| Compound | Symmetry | Case | measured | Method | Remark | Highest optical phonon frequency at Γ [cm^-1] |
|---|---|---|---|---|---|---|
| Nb2S5 | Cmmm | - | - | PET-MAD-S 1.6 (machine-learned potential) | without LO-TO splitting | 386 |
| LuTaO4 | I-4m2 | - | - | DFT-PBEsol | without LO-TO splitting | 703 |
| YInGaP3 | C2/m | - | - | PET-OMat-S (machine-learned potential) | without LO-TO splitting | 319 |
| calcite-type GaBO3 | - | - | - | DFT-PBEsol | without LO-TO splitting | 1232 |
| SrHfSb2Te2 | P4mm | - | - | PET-OMAD-S (machine-learned potential) | without LO-TO splitting | 151 |
| Pb3HgTe4 | R3m | - | - | DFT-PBEsol | without LO-TO splitting | 146 |
| SnSi5 | I-4m2 | - | - | GFN1-xTB (tight binding) | without LO-TO splitting | 454 |
| TaSiC2 | R3m | - | - | PET-OMAD-S (machine-learned potential) | without LO-TO splitting | 751 |
| Ag2CoSn | F-43m | - | - | MACE-MPA-0 (machine-learned potential) | without LO-TO splitting | 160 |
| CdTe | - | (001) plane strained biaxially by -0.75% | unstrained CdTe (F-43m): highest zone-centre phonon 141 cm⁻¹ (Raman scattering) | DFT-r2SCAN | without LO-TO splitting | 139 |
| PtMg2 | Fm-3m | - | - | DFT-PBEsol | without LO-TO splitting | 291 |
| SnPtSe4 | - | ultrathin sheet | - | optB88-vdW | without LO-TO splitting | 226 |
| Pt7Ag | Fm-3m | - | - | PET-OMat-S (machine-learned potential) | without LO-TO splitting | 205 |
| NaZnAs | P4/nmm | - | - | DFT-r2SCAN | without LO-TO splitting | 228 |
| SrB6 | Pm-3m | -0.8% [110] uniaxial strain | - | PET-OMAD-S (machine-learned potential) | without LO-TO splitting | 1192 |
| Co2NBr | P-4m2 | - | - | PET-MAD-S 1.6 (machine-learned potential) | without LO-TO splitting | 660 |
| carobbiite (KF) | - | (001) plane strained biaxially by +2.4% | unstrained KF (Fm-3m): highest zone-centre phonon 185.8 cm⁻¹ | DFT (LDA) | without LO-TO splitting | 232 |
| W4Mo3 | C2/m | - | - | PET-OMat-S (machine-learned potential) | without LO-TO splitting | 241 |
| GeS | - | sheet, +1.5% uniaxial strain along a shortest lattice vector | - | DFT-r2SCAN | without LO-TO splitting | 360 |
| CuGaO2 | R3m | - | CuGaO2 (rhombohedral delafossite, R-3m): highest zone-centre phonon 729 cm⁻¹ (Raman spectroscopy) | SevenNet-l3i5 (machine-learned potential) | without LO-TO splitting | 564 |
| Ta4VN5 | P-6m2 | - | - | PET-OMat-S (machine-learned potential) | without LO-TO splitting | 614 |
| Bi2CoAlO6 | R3 | - | - | MACE-MPA-0 (machine-learned potential) | without LO-TO splitting | 555 |
| PbFI | - | ultrathin sheet | - | DFT-PBE | without LO-TO splitting | 317 |
| CSi3 | P3m1 | - | - | PET-MAD-S 1.6 (machine-learned potential) | without LO-TO splitting | 758 |